First-principles data

Compound	Space group	System	Functional	Remark	Result	experiment
Ag2InScO4	P-3m1	-	r2SCANh	-	theoretical minimum direct energy gap 2.859 eV	-
Na2WO4	I-42m	-	DFT-HSE06	-	theoretical minimum direct energy gap 6.408 eV	-
ScYO2S	P4mm, tetragonal	-	TASK	-	theoretical minimum direct energy gap 4.641 eV	-
Al2GaInN4	Amm2, orthorhombic	-1% biaxial strain parallel to (001)	r2SCANh	-	theoretical minimum direct energy gap 2.841 eV	-
InScS2	R3m, rhombohedral	-1.2% biaxial strain parallel to (0001)	DFT-HSE06	-	theoretical minimum direct energy gap 2.138 eV; strain energy 2.470 meV atom⁻¹; mean in-plane stress σ_∥ (positive = tensile) -1.346 GPa	-
lead metastannate	R-3, rhombohedral	-	DFT (LDA)	-	theoretical minimum direct energy gap 3.265 eV	PbSnO3 (Fd-3m): band gap 2.8 eV (powder, UV-vis diffuse reflectance)
LuTeCl	P4/nmm	on the lattice of CeTeCl	HSE03	-	theoretical minimum direct energy gap 1.376 eV	-
RbBaHgAs	F-43m	-	r2SCAN+D3(BJ)	-	theoretical minimum direct energy gap 1.249 eV	-
Pb2HgSn3S6	C2/m	-	DFT-PBEsol	doubtful: the gap is so narrow that the bands may be crossed or inverted	theoretical minimum direct energy gap 0.213 eV	-
HgMgSeTe	R3m, rhombohedral	-	DFT (LDA)	doubtful: the gap is so narrow that the bands may be crossed or inverted	theoretical minimum direct energy gap 0.040 eV	-
strontium zinc oxide	R-3m, rhombohedral	+1% biaxial strain parallel to (10-10)	DFT-HSE06	-	theoretical minimum direct energy gap 4.433 eV	SrZnO2 (Pnma): band gap 3.95 eV (nanostructure, optical absorption edge)
CoCaLiH6	F-43m, cubic	(110) plane strained biaxially by +2%, remaining dimensions unchanged	DFT-HSE06	-	theoretical minimum direct energy gap 4.487 eV	-
SrI2	R-3m	-	DSH+SOC	-	theoretical minimum direct energy gap 6.089 eV	-
InScN2	R3m, rhombohedral	-	DFT-HSE06	-	theoretical minimum direct energy gap 2.296 eV	-
Ga2TeS	P-3m1, trigonal	-	rVV10	-	theoretical minimum direct energy gap 0.332 eV	-
SiGe	P63mc	-	DFT-HSE06	-	theoretical minimum direct energy gap 1.307 eV	-